First-principles data

With DFT-PBEsol, we obtain for MgLu2GeO6 (space group R3) (+1.2% biaxial strain in the (0001) plane) a calculated energy gap of 3.87 eV.

Calculations on Pd₅Mn (space group Cmmm, No. 65) with hybrid DFT (HSE06) (remark: without LO-TO splitting) yield a top zone-centre optical mode of 214 cm⁻¹.

Calculations on AlInZnSe₃S (space group P1, No. 1) with DFT (r2SCAN) yield an E_form of -0.91 eV/atom.

With MACE-MPA-0 (machine-learned potential), we obtain for Ca3BAsO3 (space group P63/mmc) an E_form of -2.46 eV/atom.

Calculations on BiNb₂K₃O₉ (space group P-3m1, No. 164) with hybrid DFT (HSE06) yield a cell parameter a of 5.699 Å, a lattice parameter c of 6.985 Å, a theoretical density of 5.546 g/cc and a mean nearest-neighbour (NN) spacing of 2.159 Å.

Calculations on HgMg₅S₂Se₂Te₂ (space group P1, No. 1) with DFT-PBEsol yield a Hill shear modulus of 14.50 GPa, a polycrystalline Young's modulus (Hill) of 39.36 GPa, a VRH Poisson's ratio of 0.357, an isotropic aggregate VP of 4.022 km s⁻¹ and a polycrystalline shear wave velocity of 1.894 km s⁻¹.

Calculations on Ni₂HfP₂ (space group P-3m1, No. 164) with DFT-PBEsol (remark: without LO-TO splitting) yield a top zone-centre optical mode of 386 cm⁻¹.

Calculations on CdMgSe₂ (space group I-42d, No. 122) with DFT (r2SCAN) yield an E_form of -1.11 eV/atom.

Calculations on GeBiTe₃ (space group P-31m, No. 162) with rVV10 yield a volume per atom of 34.9 Å3/atom.

Calculations on Sn₂MgFe₃ (space group P6/mmm, No. 191) with hybrid DFT (HSE06) (remark: doubtful) yield a bulk modulus B0 of 71 GPa.

With optB88-vdW, we obtain for Au₄Ta (space group I4/m, No. 87) a density of states within about 0.2 eV of the Fermi energy of 0.743 states/eV per atom.

With DFT (r2SCAN), we obtain for Mn₄Mg₄Si₃Ge (space group I4mm, No. 107) (ε_[110] = +1%, uniaxial) (remark: not the ground state; doubtful: the cells may be in different spin or electronic states, so their differences needn't come from the stated change; without LO-TO splitting) a top zone-centre optical mode of 342 cm⁻¹.

With DFT-PBEsol, we obtain for Au2Ga2SSe3 (space group C2) a volume per atom of 22.8 Å3/atom.

With hybrid DFT (HSE06), we obtain for cinnabar-type CdTe (ε_[1-100] = +0.5%, uniaxial) a volume per atom of 31.5 Å3/atom. Experimentally, unstrained CdTe (F-43m) has a volume of 34.01 Å³/atom (diffraction).

With MACE-MPA-0 (machine-learned potential), we obtain for AlInSc₂N₄ (space group P4mm, No. 99) (remark: without LO-TO splitting) a top zone-centre optical mode of 698 cm⁻¹.

With DFT (r2SCAN), we obtain for InGa3As2Sb2 (space group Amm2) (remark: without LO-TO splitting) a top zone-centre optical mode of 232 cm⁻¹.

With HSE12s, we obtain for ZrAuGe2 (space group P4/nmm) (on the lattice of ZrCuGe2) a lowest zone-centre optic mode frequency (negative when imaginary) of 35.08 cm⁻¹.

Calculations on Mo₅Ta₃ (space group P4/mmm, No. 123) with mBEEF yield a volume per atom of 16.0 Å3/atom.

With hybrid DFT (HSE06), we obtain for CaSrBa₂ (space group Cmm2, No. 35) (remark: doubtful: it includes the strain energy of another functional's geometry) an E_form of 0.06 eV/atom.

With rVV10, we obtain for AlGaTeSe2 (space group Cm) a max. Γ phonon freq. (computed cell) of 312.7 cm⁻¹.

With DFT (r2SCAN), we obtain for Ca₃SiO (space group Imma, No. 74) (+2% biaxial strain parallel to (001)) a volume per atom of 21.4 Å3/atom. When unstrained Ca3SiO (Pnma) is measured, the volume is 20.98 Å³/atom (diffraction).

Calculations on NiInCu2 (space group I-4m2) with DFT-PBEsol yield an elastic stiffness constant C13 of 141.2 GPa, an elastic stiffness constant C33 of 169.3 GPa, an elastic stiffness constant C44 of 75.01 GPa, a direction-averaged ωp of 7.198 eV, a basal-plane Drude plasma energy ħω_p of 6.835 eV and a bare c-axis plasma frequency ωp,c of 7.875 eV.

Calculations on SrInGaSnO6 (space group R3) with DFT-PBEsol yield an elastic stiffness constant C33 of 210.8 GPa, an elastic stiffness constant C44 of 51.06 GPa, a VRH Poisson's ratio of 0.328, an isotropic aggregate VP of 5.842 km s⁻¹, a polycrystalline shear wave velocity of 2.954 km s⁻¹ and a Debye temperature (elastic) of 423.9 K.

Calculations on Al₂AuTi₃ (space group P4/mmm, No. 123) with optPBE-vdW yield a bulk modulus B0 of 120 GPa.